- Ru(0001) with 1/4 ML of substitutional Ti in the topmost layer: RPBE (remark: the added element's arrangement is assumed) work function 4.6 eV
- clean AlN(10-10) surface, F atom (bonded to Al of the surface; F-surface Al 1.69 Å; one of 2 alike) of reacted SF6 (split into F3S (on N) and 3 × F (on Al)), adsorbate coverage of 1.08 per nm²: r²SCAN+rVV10 (remark: other products may be lower) height above the topmost non-hydrogen atom of the adsorbate-free surface 1.6 Å
- Ca-doped wurtzite ZnO with Ca on 8.33% of cation sites, (0001) film, -2% biaxial strain, one Zn44Ca4O48 SQS: r²SCAN+rVV10 (remark: not checked against measurements) vL along c at constant D 6.66 km/s
- zinc-blende GaAs [F-43m], O on As's site, charge +1, no free-carrier scattering, 1e20 defects/cm³: PBEsol (partly with r²SCAN force constants) + T-matrix and Boltzmann transport (remark: the same calculation in r2SCAN missed its lab check on dopants that give free carriers) average inverse relaxation time for phonon-defect scattering at 0.5 THz (mass term only) 0.0093 ns⁻¹, average inverse relaxation time for phonon-defect scattering at 1 THz (mass term only) 0.16 ns⁻¹, average inverse relaxation time for phonon-defect scattering at 1.5 THz (mass term only) 1.1 ns⁻¹, average inverse relaxation time for phonon-defect scattering at 2 THz (mass term only) 5.6 ns⁻¹, average inverse relaxation time for phonon-defect scattering at 3 THz (mass term only) 23 ns⁻¹, average inverse relaxation time for phonon-defect scattering at 4 THz (mass term only) 6.6 ns⁻¹
- In4AsP3 [P-43m], interstitial Ti, an ordered alloy, with the pure elements as reservoirs: r²SCAN+rVV10 with HSE06 band edges (remark: a lower state may be missing; not checked against measurements) formation energy ΔEf with the Fermi level at the center of the bandgap 0.79 eV, lowest-formation-energy charge state at midgap 2 e
- aqueous GeH(OH)2-SiH3 + HF reaction (Ge–Si cleavage, SiGe cluster model), explicit solvation by 3 further H2O, 1 mol dm⁻³ etchant, by an associative mechanism: ωB97M-V/C-PCM//B3LYP-D4 (remark: this method missed its lab check; in ωB97M-V/SMD it lies below a neighboring minimum, so is no barrier from that side) ΔG‡(TS1) relative to separated reactants (Ge–F formation + 2 H transfers, 25 °C) 51.8 kJ mol⁻¹, relative free energy of TS3 (2 H transfers, 25 °C, isolated reactants = 0) 158.9 kJ mol⁻¹
- SiF4 + SiH3 → SiF3 + SiH3F (abstraction, gas phase): transition-state theory with Eckart tunneling on ωB97M-V//ωB97X-D3(BJ) log10 P_rxn (per collision, T = 100 °C, high-pressure limit) -19.7, log10 P_rxn (per collision, T = 200 °C, high-pressure limit) -16.2, log10 P_rxn (per collision, T = 300 °C, high-pressure limit) -13.9, log10 P_rxn (per collision, T = 400 °C, high-pressure limit) -12.3
- otherwise H-covered GaN(0001), with one Al atom in the nearest like top site that isn't bonded to the site, reaction NH3(g) + CH3* → NH2* + CH4(g) (exchange with a surface group; the molecule's H atom bonds to the surface group's C atom, and the rest of the molecule stays on the surface) at a surface Ga atom, H on three top atoms in four, a neighbouring Ga bears H, 1.05 nm² cell: HSE06-D3(BJ)//r²SCAN+rVV10 (remark: not checked against measurements) adsorption energy prior to reaction, negative for binding -2.01 eV, ΔE_rxn from the separated reactants to the separated products -0.77 eV, energy change from separated reactants to products still adsorbed on the surface -0.63 eV
- 2H-MoS2 [P63/mmc], P on S's site next to interstitial H, 2H polytype, at the measured lattice, charge 0, C3v symmetry, atom: the defect's H, with 1 P as neighbours: r2SCAN Einstein frequency along the stiffest axis (all other atoms fixed) 2446 1/cm, Einstein wavenumber along the intermediate principal axis (all other atoms fixed) 572 1/cm, lowest vibrational wavenumber from the single-atom partial Hessian (all other atoms frozen) 570 1/cm
- amorphous Ga-Zn-O with Ga:Zn = 1:2, Ga atom (neighbours O at 1.85, 1.87 and 1.95 Å; nearest metal Zn at 2.81 Å; 1.97 Å from the defect) with the most spin in its sphere at an O vacancy holding one H (charge 0; as H on metal; the missing O was bonded to 2 Ga and 1 Zn; nearest metals Zn at 1.9 Å, Ga at 2.0 Å, Ga at 2.0 Å, Zn at 2.5 Å and Ga at 3.3 Å): HSE06 on r²SCAN geometries (remark: not checked against measurements; a learned potential made the glass; it may ionize in a larger cell; this method's Ga and In couplings were 30 to 70% too small in two measured radicals; the isotropic part lacks core polarization; this form is never the stable one in HSE06) ⁶⁹Ga isotropic hyperfine coupling constant 2436 MHz, smallest-magnitude principal component of the ⁶⁹Ga HFC tensor 2360 MHz, intermediate-magnitude principal value of the ⁶⁹Ga hyperfine tensor 2365 MHz, largest-magnitude principal value of the ⁶⁹Ga hyperfine tensor 2583 MHz
- Ir(111) (clean surface), Si atom (in C3H9Si; bonded to 3 C, and to Ir of the surface) of the adsorbed product of the step SiHMe3 → SiMe3* + H*, adsorbate coverage of 0.98 per nm²: RPBE ΔSCF on r²SCAN+rVV10 geometries (remark: not checked against measurements; the product may have lower forms) core-level Si 2p3/2 binding-energy shift (relative to Si bonded to H and 3 C in gaseous SiHMe3, after adding the adsorbate-free surface's work function) -1.68 eV
- La3Tl5 [Cmcm], r2SCAN-relaxed structure, b < a < c: PBEsol + Boltzmann transport with a constant mean free path (remark: not checked against measurements) transverse orbital magnetoresistance Δρ/ρ at Bλ = 100 T nm (averaged over three axes) 4.7 %, transverse orbital magnetoresistance Δρ/ρ at Bλ = 1000 T nm (averaged over three axes) 91 %, longitudinal Lorentz-force magnetoresistance Δρ/ρ0 (three-axis mean, B × mean free path = 100 T nm) 2.0 %, longitudinal Lorentz-force magnetoresistance Δρ/ρ0 (three-axis mean, B × mean free path = 1000 T nm) 25 %
- gas-phase reaction MoF4Cl → MoF4 + Cl: CCSD(T)//PBE0-D3(BJ) BDE at 298 K 253.4 kJ mol⁻¹
- Al3Zr [I4/mmm], Zr on Al's site, site of multiplicity 4 and symmetry mmm., D023 structure: PBEsol + dilute-defect thermodynamics with r²SCAN vibrations (remark: not checked against measurements) log10 ceq (per lattice site) at 400 °C, stoichiometric composition -19.7, log10 of the equilibrium defect concentration per lattice site at 400 °C with 0.2 at.% excess Al -29.8, log10 of the equilibrium defect concentration per lattice site at 400 °C with 0.2 at.% excess Zr -10.8
- LuOs3B2 [P6/mmm]: r2SCAN unit-cell edge length a 5.490 Å, cell parameter along the c axis 3.012 Å [experiment: a = 5.461, c = 3.07 Å (polycrystal, powder XRD)]
- an O vacancy holding one H in amorphous In-Zn oxide (In:Zn = 1:5): HSE06 (remark: a learned potential made the glass; not checked against measurements; leaves out levels buried in the valence band; some of its traps are shallow in r2SCAN, and may ionise in a larger cell) σ of the occupied KS defect level over sites, charge -1 0.35 eV